Simulation summary

orthorhombic InSbTe₃ [Pnma]; G0W0@r2SCAN (with r2SCAN's spin-orbit coupling added); theoretical lowest direct energy gap at the G0W0 level including spin–orbit interaction: 1.11 eV; theoretical direct QP gap minus fundamental QP gap (G_0W_0, SOC included): 0.31 eV
spinel cadmium thioaluminate; HSE06; theoretical min. direct gap: 3.54 eV; theoretical band gap including spin-orbit coupling: 3.49 eV [experimental value: CdAl2S4 (I-4): band gap 3.94 eV (single crystal, 85 K, transmittance and reflectance); CdAl2S4 (tetragonal, I-4): band gap 4.2 eV (approximate)]
orthorhombic intermetallic Ti₃MoIr [Cmcm]; r²SCAN; cell volume per atom: 15.6 Å^3/atom
triclinic Mo₆Th₂SrK₂O₂₄ [P-1], copper replacing strontium (Cu_Sr); r2SCAN, against HSE06's band edges; donor CTL below the CB minimum: 2.74 eV; acceptor transition level relative to the valence band maximum: 2.72 eV; deepest defect transition level, from the nearer of the VBM and CBM: 1.30 eV